Benchmark for Nd3Si2S8I (C2/c)

Density. Calculations give 4.29 g/cm³ with DFT (r2SCAN). In the lab it is 4.405 g/cm³ (single crystal, calculated from the X-ray cell).

Volume. Calculations give 24.11 Å³/atom with DFT (r2SCAN). Experiment gives 23.49 Å³/atom (diffraction).